DFT results

AlB2-type YB2 in P6/mmm was studied in PET-OMAD-S (machine-learned potential), where its mean atomic volume equals 11.8 Å3/atom. Experimentally, it has a volume of 11.98 Å³/atom (diffraction).
Within LDA, ZrTi2Zn2Sn2 in Fmmm (-2% isotropic strain within the (010) plane) is found to have a mean atomic volume of 16.9 Å3/atom.
Ti2Ag in I4/mmm was studied in EAM (force field), where its mean atomic volume equals 17.9 Å3/atom.
Al2PSb in P3m1 (ε_[11-20] = -1%, uniaxial) was studied in CHGNet 0.3.0 (machine-learned potential), where its total energy per atom referenced to zero strain equals 0.399 meV/atom and its longitudinal stress in uniaxial tension (+) or compression (−) equals -0.434 GPa.
Within GLLB-SC, an atomically thin sheet of SnPtS2Se2 (biaxial in-plane strain ε = +1.2%) is found to have an electron effective mass of 0.54 m_0.
Within SevenNet-l3i5 (machine-learned potential), Ge2SnTiO6 in P4/mmm is found to have a mean atomic volume of 12.4 Å3/atom.
Within MACE-MPA-0 (machine-learned potential), In2GaAlS6 in P-6m2 is found to have a shear modulus (VRH average) of 30.59 GPa, a Hill-averaged Young's modulus of 81.64 GPa, a single-crystal elastic constant C11 of 119.6 GPa, a single-crystal elastic constant C12 of 80.51 GPa, a single-crystal elastic constant C13 of 47.06 GPa and a single-crystal elastic constant C33 of 149.8 GPa.
ZrCo6Ge6 in P6/mmm ((0001) plane strained biaxially by +3%, remaining dimensions unchanged) was studied in LDA, where its electronic DOS in a window of about ±0.4 eV centered on the Fermi energy equals 0.795 states/eV per atom, its total energy per atom referenced to zero strain equals 28.62 meV/atom and its mean in-plane normal stress in the tension-positive convention equals 11.16 GPa.
Within HSE06, Li8SiGeO8 in Amm2 (ε_[010] = -0.5%, uniaxial) is found to have a theoretical minimum direct band gap of 6.353 eV.
Within PET-OMAD-S (machine-learned potential), LaLuAl2O6 in R32 is found to have a mean atomic volume of 10.6 Å3/atom.
Sr2AgAuSb2 in P-6m2 was studied in PET-OMat-S (machine-learned potential), where its mean atomic volume equals 29.1 Å3/atom.
Pb2BiNbO6 in Amm2 was studied in HSE06@PBE, where its theoretical minimum direct band gap equals 2.822 eV.
HfReSi in P-62m was studied in r2SCAN, where its calculated density equals 13.89 g/cc, its mean nearest-neighbour (NN) spacing equals 2.574 Å, its unit-cell parameter a equals 6.934 Å, its c-axis lattice parameter equals 3.383 Å and its ⟨dNN⟩ (Re site, 12-fold coordination) equals 2.834 Å. As measured, HfReSi (P-62m) has a = 6.924, c = 3.389 Å (X-ray powder diffraction).
Y2ScGaN4 in R3m was studied in PBEsol, where its reciprocal of the direction-averaged inverse hole effective mass equals 0.584 m_0, its shear modulus (VRH average) equals 80.44 GPa, its Hill-averaged Young's modulus equals 211.0 GPa, its single-crystal elastic constant C11 equals 324.1 GPa and its single-crystal elastic constant C12 equals 138.7 GPa.
Within MACE-MPA-0 (machine-learned potential), CoPt in Pmma (remark: without LO-TO splitting) is found to have a top zone-centre optical mode of 211 cm-1.
Within LDA, Se in Pmma (+1.2% isotropic strain within the (100) plane) is found to have a mean atomic volume of 21.6 Å3/atom. As measured, unstrained Se (P21/c) has a volume of 29.25 Å³/atom (150 K, diffraction).
Within r2SCAN, K3InF6 in Fm-3m is found to have a reciprocal of the direction-averaged inverse hole effective mass of 2.104 m_0.
CdSe in F-43m (in the CdS lattice) was studied in GLLB-SC, where its reciprocal of the direction-averaged inverse hole effective mass equals 0.247 m_0. In experiments on unstrained CdSe (P63mc), the hole mass is 0.6 m_e.
Within PBE, Al4N3P in Pm (+1.5% isotropic strain within the (001) plane) is found to have a mean atomic volume of 13.0 Å3/atom.
Zr2N2O in I4/mmm was studied in SevenNet-l3i5 (machine-learned potential), where its mean atomic volume equals 18.3 Å3/atom.
MoSiC2 in P63mc (ε_[0001] = -1%, uniaxial) was studied in PET-OMat-S (machine-learned potential), where its total energy per atom referenced to zero strain equals 1.208 meV/atom and its longitudinal stress in uniaxial tension (+) or compression (−) equals -3.149 GPa.
An atomically thin sheet of MoSSe was studied in r2SCAN, where its theoretical E_gap equals 1.79 eV.
TiSeN2S in I-4m2 was studied in PBEsol, where its calculated density equals 4.407 g/cc, its mean nearest-neighbour (NN) spacing equals 2.069 Å, its unit-cell parameter a equals 3.514 Å, its c-axis lattice parameter equals 11.41 Å and its ⟨dNN⟩ (Ti site, 4-fold coordination) equals 1.957 Å.
TaNb2Co3 in P4/mmm (spins ferromagnetic) was studied in PBEsol, where its unit-cell parameter a equals 3.039 Å, its c-axis lattice parameter equals 9.156 Å, its calculated density equals 10.68 g/cc and its mean nearest-neighbour (NN) spacing equals 2.624 Å.